Calculated properties

At the PET-OMat-S (machine-learned potential) level, the (010) surface of InGaAl2Sb4 (Cm) (4.4 Å film) shows a γ_surf of 0.39 J m⁻².
At the DFT-PBEsol level, orthorhombic PtPdSi2(100) (Pmn2_1, #31) (3.5 Å thick film) shows an average nearest-neighbor distance ⟨d_NN⟩ of 2.406 Å, a slab thickness between the outermost nuclei of 2.541 Å and a shortest interatomic contact of 2.406 Å.
According to HSE06@PBE, a two-dimensional structure of rhombohedral Sb2SeTe2 (R3m, #160) (N = 2 layers) (remark: doubtful) has an E_vac − E_CBM of 3.89 eV.
At the r2SCAN+D3(BJ) level, an arsenic-on-selenium substitution in 1T-titanium diselenide (12.5% As-doped) shows a lattice parameter a of 3.530 Å, a c-axis lattice parameter of 5.913 Å, a doped-site bond distance d_avg, averaged over the 3 nearest neighbours of 2.542 Å and a volumetric strain based on volume per atom of -2.259 %.
According to PBE+D3(BJ), a two-dimensional structure of orthorhombic ScNbN2Br2 (Pmm2, #25) (1 layer thick) has a CBM effective mass of 0.19 mₑ.
At the r2SCAN+rVV10 level, GeSi9 (R3m) shows a calculated maximum bandgap in the neighbourhood of the Fermi energy of 0.692 eV and a calculated highest occupied to lowest unoccupied eigenvalue gap of 0.692 eV.
According to DFT-PBEsol, orthorhombic CoPdNiSi6 (Imm2, #44) has a formation energy of -0.46 eV per atom.
At the DFT (LDA) level, tetragonal FeNi5Ga2N2 (I4/mmm, #139) (remark: doubtful: it includes the strain energy of another functional's geometry) shows a formation energy of -0.31 eV per atom.
At the DFT-PBE level, face-centered cubic gold(001) (22.4 Å thick film) shows a D(E) averaged from about 0.2 eV below to about 0.2 eV above E_F of 0.228 states/eV per atom.
According to DFT-PBE, TiSi (Cmmm) has a D(E) averaged from about 0.2 eV below to about 0.2 eV above E_F of 0.596 states/eV per atom.
At the DFT (LDA) level, orthorhombic PdAuIn4Sb4(010) (C222, #21) (5.9 Å thick film) (remark: doubtful: it includes the strain energy of another functional's geometry) shows a γ_surf of 0.60 J m⁻².
At the r2SCAN+rVV10 level, a carbon-on-nitrogen substitution in cubic germanium nitride (Ge3N4) (I-43d, #220) (1 of 16 replaced) shows a calculated maximum bandgap in the neighbourhood of the Fermi energy of 1.640 eV and a calculated highest occupied to lowest unoccupied eigenvalue gap of 1.640 eV.
According to DFT-PBE, monoclinic Li2TaNbO6 (C2, #5) has a formation energy of -2.61 eV per atom.
According to DFT-PBEsol, rhombohedral Li2Mg4CoAu(11-20) (R-3m, #166) (11.3 Å thick film) has a work function of 3.89 eV.
According to DFT-PBE, MgZnCd4O6 (C2) has a formation energy of -1.26 eV per atom.
At the DFT-PBEsol level, the (110) surface of Al2PAs (Pmn21) (6.8 Å film) shows an E_vac − E_CBM of 3.96 eV.
According to AM05, an arsenic-on-germanium substitution (site 1 of 5) in rhombohedral Ge5Si9 (R3m, #160) (1 of 15 replaced) (remark: doubtful: it includes the strain energy of another functional's geometry) has a ΔE_sub of 0.63 eV.
At the HSE06@PBE level, a sheet of BiSbTe3 shows an E_vac − E_CBM of 4.08 eV.
At the AM05 level, a neutral titanium vacancy in tetragonal TaTiCN (P4/mmm, #123) (32-atom simulation cell) shows a D(E) averaged from about 0.4 eV below to about 0.4 eV above E_F of 0.325 states/eV per atom.
According to DFT-r2SCAN, LaRhSi3 (I4mm) has a D(E) averaged from about 0.4 eV below to about 0.4 eV above E_F of 0.316 states/eV per atom.
At the DFT-PBE level, trigonal ZrTa5C6 (P-3m1, #164) shows a D(E) averaged from about 0.4 eV below to about 0.4 eV above E_F of 0.299 states/eV per atom.
At the DFT (LDA) level, trigonal AlBN2(11-20) (P3m1, #156) (5.7 Å thick film) shows an E_vac − E_CBM of 2.89 eV.
At the DFT (LDA) level, a thin film exposing the (001) face of Cu3Al2 (approximately 10 Å in thickness, {103}-oriented in the parent tetragonal frame, tin in place of the outermost aluminum) (remark: doubtful) shows a D(E) averaged from about 0.2 eV below to about 0.2 eV above E_F of 0.304 states/eV per atom.
According to DFT-PBE, monoclinic yttrium niobate (YNbO4) (P2_1, #4) has a calculated VBM–CBM gap of 2.91 eV. Experiment gives YNbO4 (monoclinic fergusonite, C2/c) a band gap of 4.56 eV (powder, 300 K, diffuse reflectance).